First-principles data

tetragonal perovskite barium titanium oxide, uniaxial strain ε = -2.4% along [110] / rigid-ion Morse (force field) (remark: doubtful) / cell volume per atom 12.7 A^3/atom [experiment: unstrained BaTiO3 (P4mm): volume = 12.81 Å³/atom (298 K, diffraction)]